First-principles data

Formula & Space group & Functional & Result & lab value \\
\hline
La₄GeSb & P2₁/m, No. 11 & r2SCAN meta-GGA & largest on-site spin moment (sphere-integrated) 0.18 μB & - \\
GaVMoO6 & P42nm & r2SCAN+U & largest on-site spin moment (sphere-integrated) 0.84 μB; energy of the lowest competing magnetic order relative to the lowest altermagnetic order -2.7 meV per magnetic atom & - \\
FeIn(AsO₄)₂ & I4̄m2, No. 119 & r2SCAN+U & largest on-site spin moment (sphere-integrated) 4.12 μB & - \\
K₂FeF₅ & Pnma, No. 62 & r2SCAN+U & largest on-site spin moment (sphere-integrated) 4.02 μB; energy of the lowest competing magnetic order relative to the lowest altermagnetic order -35 meV per magnetic atom & K2FeF5 (Pna21): ordered moment = 3 μB (for Fe, extrapolated to 0 K) \\
U₂Ir₃Si₅ & Ibam, No. 72 & r2SCAN meta-GGA & largest on-site spin moment (sphere-integrated) 2.25 μB; energy of the lowest competing magnetic order relative to the lowest altermagnetic order -13 meV per magnetic atom & - \\
NaInPu2Cl8 & P2/m & r2SCAN+U & largest on-site spin moment (sphere-integrated) 4.70 μB & - \\
MgTi₂Pt₃ & Cmmm, No. 65 & r2SCAN meta-GGA & largest on-site spin moment (sphere-integrated) 0.74 μB & - \\
La₃FeSi₃ & C2/m, No. 12 & r2SCAN meta-GGA & largest on-site spin moment (sphere-integrated) 2.61 μB & - \\
Hf2TiIn3 & Cmmm & r2SCAN meta-GGA & largest on-site spin moment (sphere-integrated) 0.98 μB & - \\
Cr3Rh & Pm-3n & r2SCAN meta-GGA & largest on-site spin moment (sphere-integrated) 2.42 μB & - \\
Ce3Rh2Si2 & Pbcm & r2SCAN meta-GGA & largest on-site spin moment (sphere-integrated) 0.86 μB; energy of the lowest competing magnetic order relative to the lowest altermagnetic order -8.5 meV per magnetic atom & - \\
ZrVO4 & C2/m & r2SCAN+U & largest on-site spin moment (sphere-integrated) 0.74 μB & - \\
Ti3NbGa2 & P-3m1 & r2SCAN meta-GGA & largest on-site spin moment (sphere-integrated) 0.46 μB & - \\
FeRh4IrPt2 & P2/m & r2SCAN meta-GGA & largest on-site spin moment (sphere-integrated) 3.32 μB & - \\
BaFe₂(PO₄)₂ & P3₁21, No. 152 & r2SCAN+U & largest on-site spin moment (sphere-integrated) 3.31 μB; average spin splitting in the highest 1 eV of occupied states 0.004 eV; avg. spin splitting (CBM to CBM + 1 eV) 0.009 eV; energy of the lowest competing magnetic order relative to the lowest altermagnetic order 0.0 meV per magnetic atom & BaFe2(PO4)2 (R-3): ordered moment = 5 μB (for Fe, powder neutron diffraction) \\
Li₂Mg₂MnFe(PO₄)₄ & P1, No. 1 & r2SCAN+U & largest on-site spin moment (sphere-integrated) 4.00 μB & - \\